LTO La2NiO4: theory against experiment

Band gap: calculated: PBE+U 2.97 eV; N12 0.00 eV; GW (G0W0@r2SCAN) 3.01 eV; DFT (PBEsol) 0.00 eV; SOGGA 0.00 eV; HSE06 hybrid DFT 3.42 eV; r2SCAN meta-GGA 0.48 eV; r2SCAN+U+rVV10 2.25 eV; DFT-LDA 0.00 eV; DFT (PBE) 0.77 eV; PBEsol+DMFT 0.66 eV; r2SCAN+U 2.48 eV | lab: 4.0 eV (optical gap, for charge-transfer excitations, at an unstated temperature)
Néel temperature: calculated: r2SCAN+U fit to orders, Monte Carlo 173 K; r2SCAN meta-GGA 235 K | lab: 327 K (orthorhombic Bmab, oxygen excess near zero, sample dependent); 320 K (roughly, in a field of 1 T, by SQUID magnetometry, on a single crystal)
Volume: calculated: DFT (PBE) 13.76 Å³/atom; PBE+U 13.9 Å³/atom; r2SCAN meta-GGA 13.53 Å³/atom; DFT (PBEsol) 12.95 Å³/atom; r2SCAN+U 13.65 Å³/atom; CHGNet 0.3.0 (machine-learned potential) 13.92 Å³/atom; HSE06 hybrid DFT 13.56 Å³/atom; r2SCAN+U+rVV10 13.49 Å³/atom | lab: 13.44 Å³/atom (diffraction); 13.39 Å³/atom (diffraction); 13.46 Å³/atom (diffraction); 13.47 Å³/atom (diffraction)